First-principles data

Ta6CN2 (P-31m) | r2SCAN | enthalpy of formation -0.91 eV per atom
bismuth tungstate (Bi2WO6) (Aea2) | r²SCAN+D4 | enthalpy of formation -1.89 eV per atom [measured: Bi2WO6 (Pca21): formation enthalpy = -1441 kJ/mol, or -1.659 eV/atom (oxide-melt solution calorimetry)]
CaMgRh2B2 (P-3m1) | r2SCAN | enthalpy of formation -0.40 eV per atom
lutetium oxyfluoride (LuOF) (F-43m) | r2SCAN | enthalpy of formation -4.08 eV per atom